{"formula": "CuAl2-type Zr2Ni", "xc": "vdW-DF3-opt2", "elastic constant C33 [GPa]": 168, "elastic constant C44 [GPa]": 26.2, "elastic constant C66 [GPa]": 8.6, "experiment": "C33 = 144.8 GPa (single crystal, 293 K), C44 = 24 GPa (CuAl2 (C16) type), C66 = 9.66 GPa (single crystal, 293 K)"}
{"formula": "TaMn2 Laves phase", "xc": "PET-OMATPES (a learned potential that was trained on r2SCAN), at its own relaxed structure and not DFT's", "energy of formation [eV per atom]": -0.14, "experiment": "formation enthalpy = -43.51 kJ/mol (C14 Laves, MgZn2-type, high-temperature direct synthesis calorimetry)"}
{"formula": "KAl3(SO4)2(OH)6", "sg": "R-3m", "xc": "MS2", "energy of formation [eV per atom]": -1.89, "experiment": "formation enthalpy = -5170 kJ/mol (alunite, 298 K)"}
{"formula": "Lu5Ge3", "sg": "P63/mcm", "xc": "revPBE", "lattice constant a [Å]": 8.349, "lattice constant c [Å]": 6.273, "experiment": "a = 8.24, c = 6.17 Å (hexagonal)"}